MgZn4O5 (I-4), neutral O interstitial, 30-atom cell by DFT-PBEsol -> maximum atomic displacement in the host lattice 0.821 angstrom
Ta2BP (R-3m) by SevenNet-l3i5 (machine-learned potential) -> ΔEf -0.7 eV per atom
Zr2WMoAl12 (Pmmm) by DFT-PBE -> density of states within about 0.4 eV of the Fermi energy 0.341 states/eV per atom
TiMoAl4 (C2/m), (001) surface, 18.1 Å film by optB88-vdW (remark: doubtful: it includes the strain energy of another functional's geometry) -> surface energy γ 1.7 J m⁻²
TaSi3C4 (P3m1), neutral Ta-on-Si antisite (site 1 of 3), 32-atom cell by DFT (LDA) -> density of states within about 0.4 eV of the Fermi energy 0.238 states/eV per atom
cooperite (platinum monosulfide) by DFT-PBEsol -> arithmetic mean of the Voigt and Reuss shear moduli 33.84 GPa, polycrystalline Young's modulus (Hill) 94.38 GPa, elastic stiffness c11 211.2 GPa, elastic stiffness c12 66.18 GPa, elastic stiffness c13 139.7 GPa, elastic stiffness c33 326.8 GPa
L10 AuAg (P4/mmm), (101) surface, 14.4 Å film by MACE-MPA-0 (machine-learned potential) -> surface energy γ 0.7 J m⁻²
CoCuSi2 (No. 31), (1 0 0) face, thickness t = 8.5 Å by DFT-PBEsol -> surface energy γ 2.0 J m⁻²
AlAsInP (No. 160), (11-20) face, thickness t = 4.1 Å by hybrid DFT (HSE06) -> E_vac − E_VBM 6.0 eV
GeS2Sb2Te2 (No. 160), two-dimensional crystal, thickness 1 layer by rev-vdW-DF2 -> ΔEf -0.2 eV per atom
GeN8Si2Sn3 (No. 6) by DFT-PBE -> me* 0.23 m₀
karrooite (MgTi2O5) (Cmcm), (001) surface, 10.1 Å film by DFT-PBE -> avg. NN distance rNN 1.852 angstrom, film thickness measured between the outermost atomic centers 9.075 angstrom, shortest interatomic distance 1.685 angstrom
B1 scandium mononitride, (1 1 0) face, thickness t = 8.0 Å by DFT (r2SCAN) -> E_vac − E_VBM 3.2 eV
Sc2InN3 (C2/m), (100) surface, 9.5 Å film by DFT (LDA) -> electron affinity χ 4.3 eV
FeCo2Ni4 (R-3m) by DFT-PBEsol -> lattice parameter a 2.452 angstrom, lattice constant c 42.33 angstrom, density ρ 9.235 g/cm^3, avg. NN distance rNN 2.445 angstrom, shortest interatomic distance 2.440 angstrom
BaSrZrTiO6 (I-4) by PBE0 (remark: doubtful: it includes the strain energy of another functional's geometry) -> enthalpy of mixing ΔH_mix from the I-42m end members BaSrZr2O6 and BaSrTi2O6 3.557 meV per atom
BiSbTe3 (No. 12), two-dimensional crystal, thickness 1 layer by PBE+D3 -> E_vac − E_VBM 5.1 eV
As7Sb (No. 6), Ge_As center (site 7 of 7), site fraction 1/28 by PBE+D3(BJ) -> lattice parameter a 6.644 angstrom, b 3.836 angstrom, lattice constant c 7.264 angstrom, ⟨d⟩ from the doped site to its 3 NNs 2.566 angstrom, atomic volume change ΔΩ/Ω0 0.086 %
Mo2SSe7Sn2 (No. 6) by PBE+D3(BJ) -> average distance from Se to its 3 nearest neighbors 2.631 angstrom, average distance from S to its 3 nearest neighbors 2.552 angstrom
rock-salt HfN (Fm-3m), (001) surface, 13.6 Å film by DFT-PBE -> density of states within about 0.2 eV of the Fermi energy 0.277 states/eV per atom
SnSi2 (I4/mmm), (100) surface, 8.3 Å film by DFT-PBEsol -> surface energy γ 0.9 J m⁻²
CdZn3O4 (P3m1), neutral Zn vacancy (site 1 of 3), 32-atom cell by DFT (LDA) (remark: doubtful: the moment doesn't fit the electron count, so bands are partly filled on this k-mesh) -> total spin moment ms of the cell 1.673 μB, maximum site-projected spin moment 0.262 μB
Pt2GeSi (P21/m), (010) surface, 7.3 Å film by DFT (r2SCAN) -> density of states within about 0.2 eV of the Fermi energy 0.349 states/eV per atom
L10 FePt, (1 1 0) face, thickness t = 7.6 Å by MEAM (force field) -> surface energy γ 2.8 J m⁻²
sinoite (disilicon dinitride oxide), (0 1 0) face, thickness t = 11.1 Å by DFT-PBEsol -> electron affinity χ 3.5 eV
AgCl2Na (No. 10) by DFT-PBE -> calculated largest spacing between adjacent energy levels near the Fermi level 2.061 eV, calculated occupied-unoccupied gap 2.061 eV
AlGaIn2N4 (No. 6), V_N⁰ center (site 3 of 4), 32-atom simulation cell, with respect to the elemental phases by DFT-PBE -> formation energy 2.3 eV
YAlIn2N4 (Cmmm) by DFT-PBE -> arithmetic mean of the Voigt and Reuss shear moduli 89.53 GPa, polycrystalline Young's modulus (Hill) 228.8 GPa, highest Γ-point phonon frequency of the simulation cell 579.1 cm⁻¹, enthalpy of mixing ΔH_mix from the Cmmm end members YAl3N4 and YIn3N4 37.91 meV per atom, polycrystalline Poisson's ratio ν (Hill average) 0.278, longitudinal sound velocity vl (polycrystalline) 6.550 km s⁻¹
orthorhombic OsB2 (Pmmn), Pt substituting for Os, 1 in 8 by DFT-PBEsol -> substitution energy E_sub 1.6 eV
Al8AsP7 (No. 8), Sn_Al center (site 5 of 8), 6.25% Sn-doped by DFT-PBEsol -> lattice parameter a 13.43 angstrom, b 3.878 angstrom, lattice constant c 13.41 angstrom, ⟨d⟩ from the doped site to its 4 NNs 2.586 angstrom, atomic volume change ΔΩ/Ω0 0.815 %
Li3GaAl2O6 (C2/m), neutral Li vacancy (site 1 of 2), 36-atom cell, from the pure elements by DFT-PBEsol -> formation energy 4.9 eV
alpha-cadmium diphosphide, (0 1 0) face, thickness t = 5.5 Å by HSE06@PBE -> calculated minimum direct band gap 1.569 eV [experimental value: bulk CdP2 (P43212): band gap 2.02 eV (single crystal, 293 K)]